First-principles data

PET-OMat-S+D3(BJ) (machine-learned potential) gives a neutral C vacancy (site 1 of 8) in TiSi7C8 (space group Cm) (32-atom cell, from the pure elements) a formation energy E_f of 3.30 eV.
DFT (PBEsol) gives Mn substituting for Ge (site 1 of 2) in Pd2Ge (space group P31m) (1 in 9) a substitutional energy of 2.10 eV.
HSE06 hybrid DFT gives ordered Cd0.25Zn0.75Se0.5Te0.5 (space group No. 8) a calculated band gap E_g of 1.50 eV.
PET-OMAD-S (machine-learned potential) gives Pt4AgZn5 (space group No. 123) an isotropic shear modulus μ (Hill approximation) of 57.90 GPa, a VRH Young's modulus of 155.0 GPa, an elastic constant C11 of 263.9 GPa, an elastic constant C12 of 99.18 GPa, an elastic constant C13 of 134.9 GPa and an elastic constant C33 of 184.3 GPa.
optB88-vdW gives Sn substituting for Pd in Pd2In3 (space group P-3m1) (1 in 12) (remark: doubtful: it includes the strain energy of another functional's geometry) a substitutional energy of 1.79 eV.
r2SCAN meta-GGA predicts that the (101) surface of Nb3B2 (space group P4/mbm) (5.8 Å film) has a D(E) averaged from about 0.2 eV below to about 0.2 eV above E_F of 0.607 states/eV per atom.
DFT-LDA gives neutral antisite tin on the copper sublattice in Ag2CuSnTe4 (space group No. 121) (pure-element reservoirs, 32-atom supercell) (remark: doubtful: it includes the strain energy of another functional's geometry) a formation energy E_f of -0.04 eV.
DFT-LDA gives a sheet of MoSeTe (space group P63mc) (2 layers) (remark: doubtful) an E_vac − E_CBM of 3.75 eV.
r2SCAN+SOC gives Nb14WPt (space group Cmmm) a D(E) averaged from about 0.4 eV below to about 0.4 eV above E_F of 0.990 states/eV per atom.
DFT (PBEsol) gives HfGe2SiO8 (space group No. 71) a ΔE_f of -2.41 eV per atom.
Measurements on SnO2 (P42/mnm) find an electron affinity of 4.8 eV. HSE06 hybrid DFT predicts that the (110) surface of α-PbO2-type SnO2 (space group Pbcn) (3.7 Å film) has an E_vac − E_CBM of 5.32 eV.
Experiment gives undoped B3Si (Imma) a band gap of 2.0 eV (diffuse reflectance). B3PW91 predicts that tin substituting for silicon (site 2 of 2) in B3Si (space group No. 74) (1-in-8 replacement) has a calculated width of the largest electronic gap close to E_F of 1.988 eV and a calculated electronic gap between occupied and empty levels of 1.988 eV.
r2SCAN meta-GGA predicts that a neutral vacancy on the tantalum sublattice in Ta2CN (space group No. 187) (36 atoms/cell) has a D(E) averaged from about 0.4 eV below to about 0.4 eV above E_F of 0.474 states/eV per atom.
HSEsol predicts that a (110)-oriented surface of TiMoGe4 (space group No. 22) (8.5 Å thick film) has a calculated direct band gap of 0.344 eV.
v2-sregTM predicts that Y3Au4Si4 (space group No. 71) has a D(E) averaged from about 0.4 eV below to about 0.4 eV above E_F of 0.367 states/eV per atom.
TASK gives Cd substituting for W (site 2 of 2) in monoclinic WO3 (space group P21/c) (1 in 8) a calculated electronic gap between occupied and empty levels of 0.621 eV.
Measurements on KAg2FeV2O8 (P-3) find a = 5.49, c = 7.243 Å (293 K, powder X-ray diffraction). r2SCAN meta-GGA predicts that KAg2FeV2O8 (space group No. 147) (remark: not the ground state) has a cell length a of 5.464 angstrom and a c-axis length of 7.281 angstrom.
HSE06 hybrid DFT gives CsAuTe2Se (space group No. 15) a calculated width of the largest electronic gap close to E_F of 1.364 eV and a calculated electronic gap between occupied and empty levels of 1.364 eV.
r2SCAN+D3(BJ)-ATM gives a (11-20)-oriented surface of Ca2LaBiO6 (space group No. 148) (6.0 Å thick film) a surface formation energy of 1.13 J m⁻².
HSE06 hybrid DFT gives vanadium substituting for niobium in TaNb2Mo3 (space group No. 123) (1-in-8 replacement) a D(E) averaged from about 0.4 eV below to about 0.4 eV above E_F of 0.637 states/eV per atom.
r2SCAN meta-GGA predicts that Hg substituting for Cu in ScCuSnS3 (space group P21/m) (1 in 6) (remark: doubtful) has a substitutional energy of 2.16 eV.
HSE06 hybrid DFT predicts that a (010)-oriented surface of ordered CdS0.2Se0.2Te0.6 (space group No. 8) (6.7 Å thick film) has a calculated band gap E_g of 2.33 eV.
HSE06 hybrid DFT gives a (101)-oriented surface of Ba5Ca (space group No. 123) (13.7 Å thick film) (remark: doubtful: it includes the strain energy of another functional's geometry) a surface formation energy of 0.35 J m⁻².
HSE06 hybrid DFT gives a (10-10)-oriented surface of Ca3PtGa3Sn2 (space group No. 189) (12.5 Å thick film) a calculated band gap E_g of 0.00 eV.